DFT results

Within DFT-PBEsol, AlN [P4<sub>2</sub>/mnm, #136] is found to have a highest zone-center phonon frequency of the computed cell of 806.1 cm^-1.

Within DFT-r2SCAN, CaGaInS<sub>4</sub> [P4/nbm, #125] is found to have a static dielectric constant of 16.

Ta6Ag3Au [Amm2] was studied in DFT-PBEsol, where its polycrystalline longitudinal sound velocity equals 4.302 km/s, its aggregate shear-wave velocity V<sub>S</sub> equals 2.167 km/s and its elastic-constant Debye temperature T<sub>D</sub> equals 280.4 K.

Within DFT-PBEsol, Ca<sub>2</sub>Ni<sub>3</sub>Au [R-3m, #166] is found to have a bulk modulus B<sub>0</sub> of 105 GPa.

Si2CN4 [Aea2] (+2.4% uniaxial strain along [100]) was studied in PET-MAD-S 1.6 (machine-learned potential), where its mean atomic volume equals 13 Å3/atom.

Ba2AlSbO6 [Fm-3m] was studied in HISS+SOC, where its calculated energy gap equals 4.8 eV.

Within DFT-PBEsol, RhAuSn2 [P-3m1] (on the lattice of NiAuSn2) is found to have an e-ph resistivity at room temperature (I ∥ ab) of 7.942 μΩ·cm, a ρ<sub>ph</sub>(300 K) along c of 19.45 μΩ·cm, an e-ph coupling constant of 0.409 and an electron mean free path at room temperature of 10.42 nm.

Within DFT-r2SCAN, LiHg<sub>2</sub>TlTe<sub>2</sub>Se<sub>2</sub> [C2, #5] is found to have an average nearest-neighbor distance at the 4-coordinate Te site of 2.824 Å.

SnPb3STeSe2 [No. 25] (under uniaxial strain of -1% in the [100] direction) was studied in DFT-r2SCAN, where its mean atomic volume equals 30 Å3/atom.

Within DFT-r2SCAN, ScSe [F-43m, #216] is found to have a density ρ of 3.774 g/cm³, a mean NN distance of 2.607 Å, a cell length a of 6.020 Å and a minimum nearest-neighbour distance for Sc of 2.607 Å.

Within DFT-PBEsol, Rb<sub>2</sub>NaAlF<sub>6</sub> [P-3m1, #164] is found to have a bulk modulus B<sub>0</sub> of 15 GPa.

ordered ZnSe<sub>0.75</sub>Te<sub>0.25</sub> [Cm, #8] was studied in DFT-r2SCAN, where its mean separation ⟨d⟩ between selenium and its 4 closest neighbors equals 2.477 Å.

LaNiAl<sub>4</sub>Ge<sub>2</sub> [R-3m, #166] (+1% isotropic strain within the (0001) plane) was studied in DFT-HSE06, where its calculated energy gap equals 0.0 eV.

Within r²SCAN+SOC, Cs<sub>2</sub>TlCl<sub>3</sub> [Immm, #71] is found to have a calculated lowest direct band-gap energy E<sub>dir</sub> of 4.065 eV.

rutile-type ZrO<sub>2</sub> was studied in DFT-PBEsol, where its Tr(κ<sub>L</sub>)/3 at room temperature equals 17.05 W/m·K, its in-plane (⊥ c) lattice thermal conductivity at room temperature equals 15.23 W/m·K, its lattice thermal conductivity parallel to c (300 K) equals 20.71 W/m·K and its isotropic average of the lattice thermal conductivity tensor at room temperature in the absence of isotopic disorder equals 17.28 W/m·K. When ZrO2 (fluorite, Fm-3m) is measured, the thermal conductivity is 2.1 W/(m K). When ZrO2 (phase not stated) is measured, the thermal conductivity is 2 W/(m K) (ceramic, stabilised).

Mg<sub>2</sub>Cd<sub>3</sub>S<sub>3</sub>Te<sub>2</sub> [R3m, #160] (uniaxial strain ε = +0.8% along [11-20]) was studied in DFT-HSE06, where its cell length a equals 4.297 Å, its unit-cell edge length c equals 52.87 Å, its density ρ equals 4.320 g/cm³, its mean NN distance equals 2.572 Å, its shortest bond length from S to its first coordination sphere equals 2.447 Å and its longest S bond length in the first coordination shell equals 2.603 Å.

Within GLLB-SC, KIrS<sub>2</sub> [R3m, #160] is found to have a calculated energy gap of 2.3 eV.

Cd2HgTe3 [Cmc21] was studied in DFT-PBEsol, where its mean atomic volume equals 34 Å3/atom.

Y3AsS2 [P-3m1] was studied in DFT-r2SCAN, where its electrical resistivity at 300 K equals 26 μΩ·cm.

Within r²SCAN+rVV10, IrPt<sub>2</sub>Sn [P4/mmm, #123] is found to have a density of electronic states g(E) within roughly 0.2 eV on either side of the Fermi level of 0.526 states/eV per atom and an avg. Fermi velocity v<sub>F</sub> of 3.465 10⁵ m/s.

Within DFT-HSE06, ZrPdSn [P6<sub>3</sub>mc, #186] is found to have an enthalpy of formation of -0.9 eV/atom.

coesite (SiO<sub>2</sub>) was studied in DFT-PBEsol, where its mean atomic volume equals 12 Å3/atom. In experiments on it, the volume is 11.38 Å³/atom (diffraction).

Within MACE-MPA-0 (machine-learned potential), Ba10CaLa [I4/mmm] (-1% biaxial strain in the (100) plane) is found to have a lowest q = 0 optical phonon frequency ν<sub>opt</sub> (minus sign if imaginary) of 26.20 cm^-1.

Within DFT-PBEsol, MgZn<sub>7</sub>S<sub>6</sub>Se<sub>2</sub> [P3m1, #156] (remark: doubtful) is found to have a lattice thermal conductivity parallel to c (300 K) of 8.015 W/m·K.

Ga<sub>2</sub>SiS [I-42d, #122] was studied in DFT-r2SCAN (remark: doubtful), where its hole effective mass m<sub>h</sub>* harmonically averaged over directions equals 0.607 mₑ.

Within RPA@r²SCAN, HfAu [P4/nmm, #129] is found to have an enthalpy of formation of -0.5 eV/atom.

Within DFT-HSE06, HgSe [P3<sub>2</sub>21, #154] (remark: doubtful: two programs disagree under PBEsol) is found to have a mean NN distance of 2.486 Å, a shortest bond length from Se to its first coordination sphere of 2.486 Å and a longest Se bond length in the first coordination shell of 2.486 Å.

Within PET-OMat-S (machine-learned potential), MgHf<sub>2</sub>Pd<sub>3</sub> [P4/mmm, #123] is found to have a bulk modulus B<sub>0</sub> of 100 GPa.

Within DFT-PBEsol, CaGa<sub>2</sub>O<sub>4</sub> [Fd-3m, #227] is found to have a highest zone-center phonon frequency of the computed cell of 685.7 cm^-1 and a Poisson's ratio (Voigt–Reuss–Hill average) of 0.381.

Hf3Zn2In [P4/mmm] (+0.5% uniaxial strain along [001]) was studied in DFT-HSE06, where its density of electronic states g(E) within roughly 0.2 eV on either side of the Fermi level equals 0.622 states/eV per atom, its E<sub>strained</sub> − E<sub>unstrained</sub> equals 0.155 meV per atom and its applied uniaxial stress (σ > 0 for tension) equals 0.517 GPa.

RaGa<sub>2</sub>H<sub>6</sub> [R3m, #160] was studied in LDA (VWN), where its calculated energy gap equals 2.3 eV.

Within MACE-MPA-0 (machine-learned potential), TiPdNiSi [F-43m] is found to have an enthalpy of formation of -0.5 eV/atom.